We ran constrained RPA (on PBEsol's bands without spin) on Ca2MoO4 (C2/m, monoclinic) and found that its repulsion U in the frontier d bands by constrained RPA is 3.1 eV, its Hund's coupling J in the frontier d bands by constrained RPA is 0.28 eV, its ratio U/W of the frontier d bands by constrained RPA is 1.99 and its ratio of the cost of moving an electron between two ions to its orbitals' spread by hopping is 1.94.

When Eu2AsI (R-3m, rhombohedral) is calculated with r2SCAN meta-GGA, the density is 6.30 g/cm³, the energy above competing phases is -50 meV/atom, the cohesive energy is 3.79 eV/atom and the states at Fermi level is 0.29 per eV per atom.

When molybdenum(III) fluoride (MoF3) (Fd-3m, cubic) is calculated with r2SCAN+U, the magnetic moment is 0.00 μB per atom.

When RbZnSb (P213, cubic) is calculated with r2SCAN meta-GGA, the volume is 33.4 Å³ per atom.

We ran r2SCAN meta-GGA on Ti2NiP2 (Pmn21, orthorhombic) and found that its formation energy is -1.17 eV per atom.

Experimentally, Sr2CaWO6 (P21/c) has a band gap of 3.6 eV (powder, diffuse reflectance). When tetragonal double perovskite Sr2CaWO6 is calculated with r2SCAN meta-GGA, the calculated band gap is 3.51 eV.

We ran r2SCAN+U+rVV10 on Rb4Mn3Br12 (C2/m, monoclinic) and found that its density is 4.16 g/cm³.

When Ni3Zr4S8 (P3m1, trigonal) is calculated with HSE06 hybrid DFT, the calculated band gap is 0.68 eV.

We ran r2SCAN meta-GGA on CsLi3Te2 (P4/nmm) and found that its magnetic moment is 0.00 μB per atom.

When NaNbN2 (R-3m, rhombohedral) is calculated with HSE06 hybrid DFT, the calculated band gap is 1.90 eV.

When CsSc(SO4)2 (phase not stated) is measured, the formation enthalpy is -2.239 eV/atom. When CsSc(SO4)2 (P-3m1) is calculated with r2SCAN meta-GGA, the formation energy is -2.22 eV per atom.

When FePtF6 (P-1, triclinic) is calculated with r2SCAN meta-GGA, the magnetic moment is 0.50 μB per atom.

We ran r2SCAN+rVV10 on CsCrSbAs (I4/mmm, tetragonal) and found that its volume is 31.8 Å³ per atom.

We ran r2SCAN+U on Li2Mn3F8 (P-1, triclinic) and found that its volume is 11.7 Å³ per atom.

Experimentally, KH2PO4 (I-42d) has a band gap of 7.0 eV (298 K). When KH2PO4 (Fdd2) is calculated with an optimally tuned hybrid, the calculated band gap is 10.04 eV.

When Na2Mn9O18 (Pbam, orthorhombic) is calculated with r2SCAN+U, the formation energy is -1.88 eV per atom.